| compound | symmetry | theory | cell volume per atom [A^3/atom] | measured |
|---|---|---|---|---|
| Ba2SmInSe5 | Cmc21 | r2SCAN+rVV10 | 30 | volume = 29.67 Å³/atom (153 K, diffraction) |